Simulation summary

In the lab, NaF (Fm-3m) shows a volume of 12.44 Å³/atom (303 K, diffraction).
Task: estimate the SevenNet-l3i5 (machine-learned potential) result for rock-salt NaF (space group Fm-3m, No. 225).
Answer: mean atomic volume 13.0 Å³/atom